First-principles data

Bi2In3Sb (space group Pmm2), +2% biaxial (001) strain at constant perpendicular cell length | DFT (PBEsol) (remark: doubtful) | density of states within about 0.4 eV of the Fermi level 0.322 states/eV per atom
BeCrO4V (space group P2_1/c) | PBE+U | lattice constant a 5.821 Å | lattice constant b 4.634 Å | lattice constant c 10.07 Å | β of the conventional cell 90.00 °
AgCuInPt (space group Pmmm) | DFT (PBEsol) | computed band gap 0.00 eV
zinc monoselenide | PBE+U | volume 23.2 Å³ per atom [experiment: volume 22.55 Å³/atom (diffraction)]
O10Ta3V (space group Pm), (100) in-plane biaxial strain of +1.5% | r2SCAN meta-GGA | energy relative to the unstrained cell 8.201 meV/atom | mean in-plane stress, positive in tension 6.350 GPa
S4WZr, two-dimensional crystal, uniaxial strain εyy = +0.5%, y in-plane and ⊥ shortest lattice vector | DFT (PBE) | work function 6.06 eV
AuNiPdZn (space group P4_222) | SCAN (remark: doubtful: it includes the strain energy of another functional's geometry) | energy relative to the F-43m order 14.44 meV/atom
BaSc2ZrS4 (space group C2/m), +0.75% biaxial strain in the (001) plane | DFT (PBE) | lattice constant a 12.18 Å | lattice constant b 3.754 Å | lattice constant c 8.022 Å | density 4.099 g/cm³ | mean distance to the nearest neighbour 2.614 Å | shortest distance from Zr to its first shell of neighbours 2.674 Å
In2GaSb3 (space group P3m1), +4.5% biaxial strain in the (10-10) plane | DFT (PBEsol) (remark: doubtful) | energy relative to the unstrained cell 31.98 meV/atom
Se8TaTi3 (space group P-3m1), (0001) in-plane biaxial strain of +2.4% | PBE+D3(BJ) | density of states within about 0.4 eV of the Fermi level 0.391 states/eV per atom | energy relative to the unstrained cell 10.11 meV/atom | mean in-plane stress, positive in tension 3.351 GPa
AlCNbTi (space group P-6m2) | r2SCAN meta-GGA | density of states within about 0.2 eV of the Fermi level 0.328 states/eV per atom
IrLiZn2 (space group Fm-3m) | r2SCAN meta-GGA | lowest optical phonon at the zone centre (negative if imaginary) 160.9 cm⁻¹
CuFeI4 (space group Cm), (001) in-plane biaxial strain of -4.5% | DFT (PBE) | density of states within about 0.2 eV of the Fermi level 1.000 states/eV per atom | spin polarisation near the Fermi level -32.67 % | largest spin moment on one atom 3.403 μB
Ag2CuSn (space group Pm) | DFT (PBEsol) | computed band gap 0.00 eV
Ba2HfO6Zr (space group Fm-3m) | PBE+rVV10L (remark: doubtful) | hole mass (harmonic mean over directions) 1.238 m_e
AlFeLa2O6 (space group Fm-3m), at 3 gigapascals | DFT (PBEsol) (remark: doubtful: the cells may be in different spin or electronic states, so their differences needn't come from the stated change) | volume 10.9 Å³ per atom
Cs2NiO2 (space group I4/mmm) | PET-OMat-S (machine-learned potential) | volume 27.2 Å³ per atom
ordered VW0.5Mo0.5 (space group Fm-3m) | PET-OMat-S (machine-learned potential) | volume 14.6 Å³ per atom
NiRuSi4 (space group R-3m) | SevenNet-0 (machine-learned potential) | shear modulus (Hill average) 3.42 GPa | Young's modulus (Hill average) 10.18 GPa | elastic constant C11 140.9 GPa | elastic constant C12 136.4 GPa | elastic constant C13 138.6 GPa | elastic constant C33 167.9 GPa
ordered Zr0.5Ti0.5N (space group P4/mmm), under uniaxial strain of -0.5% in the [001] direction | PET-OMat-S (machine-learned potential) | volume 11.0 Å³ per atom
ScZnInO4 (space group R3m) | DFT (PBE) | computed smallest direct gap 1.747 eV
Ca2CoO2Cl2 (space group I4/mmm) | MACE-MPA-0 (machine-learned potential) | bulk modulus 55 GPa
gallium monophosphide, at the lattice parameters of GaAs | DFT (PBEsol) | shear modulus (Hill average) 45.90 GPa | Young's modulus (Hill average) 103.4 GPa | elastic constant C11 93.47 GPa | elastic constant C12 22.48 GPa | elastic constant C44 54.52 GPa [experiment: unstrained GaP (F-43m): shear modulus 56.5 GPa, Young's modulus 140 GPa, C44 70.5 GPa (single crystal, 298 K); unstrained GaP (cubic, F-43m): C12 62.5 GPa (single crystal); unstrained GaP (zinc blende, F-43m): C11 140.5 GPa (300 K)]
Al2AsB2N3 (space group P3m1) | PET-OMat-S (machine-learned potential) | lowest optical phonon at the zone centre (negative if imaginary) 104.5 cm⁻¹